compound  space group  system  experiment  functional  remark  result
SnF2Br2  Cmmm  -  -  rVV10  -  atomic volume 28.2 Å3/atom
Ni2MnIn intermetallic  Fm-3m  (001) in-plane biaxial strain of -0.8%  unstrained Ni2MnIn (Fm-3m): volume 14.01 Å³/atom (diffraction)  GGA-PBE  -  atomic volume 13.8 Å3/atom
Zr3GeO8  Pmmm  +3% uniaxial strain along [010], other dimensions held  -  GGA-PBE  -  harmonic mean of the directional hole effective masses 2.192 m_0; strain energy per atom 11.73 meV/atom; σ_uniaxial (tensile > 0) 10.14 GPa
LiInOTe  Pmm2  -1.6% biaxial strain in the (001) plane  -  LDA  -  distance from O to its farthest first-shell neighbor 2.109 angstrom
magnesium cobalt oxide (MgCo4O5)  I-4  -  -  GGA-PBEsol  -  atomic volume 10.9 Å3/atom
Pb4SSe2Te  P3m1  -  -  r²SCAN  doubtful  effective mass of electrons 0.26 m_0
Rb6ClBr5  C2/m  +1% (100) biaxial strain, out-of-plane dimension fixed  -  r2SCAN+D4  -  calculated band-gap energy 4.84 eV
ZnN2O6  Pa-3  -  -  SevenNet-l3i5 (machine-learned potential)  -  atomic volume 12.3 Å3/atom
Hg2SSe  P3m1  uniaxial [0001] strain of +2%  -  Stillinger-Weber (force field)  without LO-TO splitting  highest Γ-point phonon frequency 336 cm⁻¹
PdNiGeSi  Pmn21  +1.5% shear strain between [100] and [010]  -  PET-MAD-S 1.6 (machine-learned potential)  -  strain energy per atom 0.783 meV/atom; shear component of the stress tensor 1.208 GPa
zinc tin oxide (ZnSnO2)  P4mm  -  -  r2SCAN+D3(BJ)  -  harmonic mean of the directional hole effective masses 2.007 m_0
lanthanum lutetium aluminum oxide (LaLuAl2O6)  I-42m  +2% (001) biaxial strain, out-of-plane dimension fixed  -  PBE+D4  -  effective mass of electrons 0.69 m_0
Al6P5As  Pmm2  in the Ga6P5As lattice  -  HSE06@PBE  -  calculated band-gap energy 2.08 eV
titanium molybdenum nitride (TiMo5N6)  C2/m  -  -  rVV10  -  mean density of states in a window of roughly ±0.4 eV centred on EF 0.405 states/eV per atom
TaMo  Cmmm  +3.6% shear strain between [100] and [010]  -  PET-MAD-S 1.6 (machine-learned potential)  -  strain energy per atom 3.467 meV/atom; shear component of the stress tensor 1.907 GPa
scandium indium gallium oxide (ScInGa2O6)  R3  -  -  MACE-MPA-0+D3(BJ) (machine-learned potential)  -  formation energy from the elements -2.40 eV atom⁻¹
GaAlIn2Sb3As  Cm  -  -  r²SCAN  -  effective mass of electrons 0.04 m_0
Ag3Cl2Br  P-6m2  -  -  MS2  -  calculated band-gap energy 0.99 eV
strontium aluminum tantalum oxide (Sr2AlTaO6)  P4/mmm  +3.6% [001]/[100] shear strain  -  HSE  -  calculated minimum direct band gap 2.944 eV
InCu7O4  C2/m  +2.25% biaxial strain in the (001) plane, other dimensions held  -  r²SCAN  -  ⟨dNN⟩ 1.914 angstrom; shortest center-to-vertex distance in the O coordination polyhedron 1.835 angstrom; distance from O to its farthest first-shell neighbor 1.885 angstrom
LiAgClBr  P3m1  +3% (10-10) biaxial strain, out-of-plane dimension fixed  -  GGA-PBE  -  calculated band-gap energy 2.06 eV
MgCs2AsI  Ima2  -  -  LDA  -  calculated density 4.101 g/cm3; ⟨dNN⟩ 3.032 angstrom; cell parameter a 6.938 angstrom; cell parameter along the b axis 14.79 angstrom; cell parameter along the c axis 7.766 angstrom; average distance from the Mg site to its 2 nearest neighbors 2.523 angstrom
NaIO2Cl2  Cmcm  -  -  GGA-PBEsol  -  effective mass of electrons 0.95 m_0
gallium aluminum nitride (GaAl2N3)  P-3m1  +2.4% (0001) biaxial strain, out-of-plane dimension fixed  GaAl2N3 (alloy, P63mc): band gap 4.87 eV (film, optical transmittance and reflectance)  HSE06@PBE  -  calculated band-gap energy 2.86 eV